Computed values

| formula | symmetry | method | remark | result | measured |
|---|---|---|---|---|---|
| Ba8Bi4H2O | I4/mmm | r²SCAN+rVV10 | - | modulus of rigidity 21.6 GPa; elastic modulus (E) 53.5 GPa; ν 0.24; mass density 6.21 g/cc; bulk modulus 34.3 GPa; Ranganathan–Ostoja-Starzewski anisotropy index 0.23 | - |
| LaCuGa3 | I4mm | r2SCAN | metallic, and in good metals electrons carry most of the heat | electronic thermal conductivity from the Wiedemann–Franz law at room temperature 37 W/(m K); B/G 1.73; longitudinal sound velocity 4.62 km s⁻¹; transverse sound velocity 2.64 km s⁻¹; mean sound velocity vm 2.94 km s⁻¹; Debye characteristic temperature 327 K; minimum lattice contribution to the thermal conductivity 0.77 W/(m K) | Debye temperature = 328 K (powder, calorimetric, heat capacity) |